{"compound": "orthorhombic Fe2Ni3 (001) surface", "space_group": "Immm", "system": "12.6 Å thick layer", "method": "DFT (PBE)", "average nearest-neighbour interatomic distance [angstrom]": 2.463, "height difference between the highest and lowest nuclei in the film [angstrom]": 11.22, "minimum nearest-neighbour distance [angstrom]": 2.446}
{"compound": "CdMnSeTe", "space_group": "R3m", "method": "PET-OMat-S (machine-learned potential)", "remark": "not the ground state", "arithmetic mean of the Voigt and Reuss shear moduli [GPa]": 12.21, "Hill Young's modulus EH [GPa]": 33.27, "elastic modulus C11 [GPa]": 61.78, "elastic modulus C12 [GPa]": 34.12, "elastic modulus C13 [GPa]": 26.93, "elastic modulus C33 [GPa]": 63.09}
{"compound": "L12 MnNi3 (111) surface", "space_group": "Pm-3m", "system": "6.1 Å thick layer", "method": "DFT (PBEsol)", "E_surf [J/m2]": 2.46}
{"compound": "tetragonal SnGe3S8", "space_group": "I-42m", "method": "PBE+D3(BJ)", "formation energy per atom [eV/atom]": -0.41}
{"compound": "monoclinic BaGa2As2 (010) surface", "space_group": "P21/c", "system": "4.9 Å thick layer", "method": "GLLB-SC", "calculated minimum vertical band gap [eV]": 1.324}
{"compound": "hexagonal Mo3TlTe3", "space_group": "P63/m", "method": "DFT (PBE)", "average volume per atom [Å^3/atom]": 26.9, "expt.": "volume 25.20 Å³/atom (diffraction)"}
{"compound": "rhombohedral Ga2Al3As3Sb2 (11-20) surface", "space_group": "R3m", "system": "8.3 Å thick layer", "method": "PET-OMat-S (machine-learned potential)", "E_surf [J/m2]": 0.51}
{"compound": "monoclinic W3Mo2 (110) surface", "space_group": "C2/m", "system": "8.4 Å thick layer", "method": "PET-OMAD-S (machine-learned potential)", "E_surf [J/m2]": 3.45}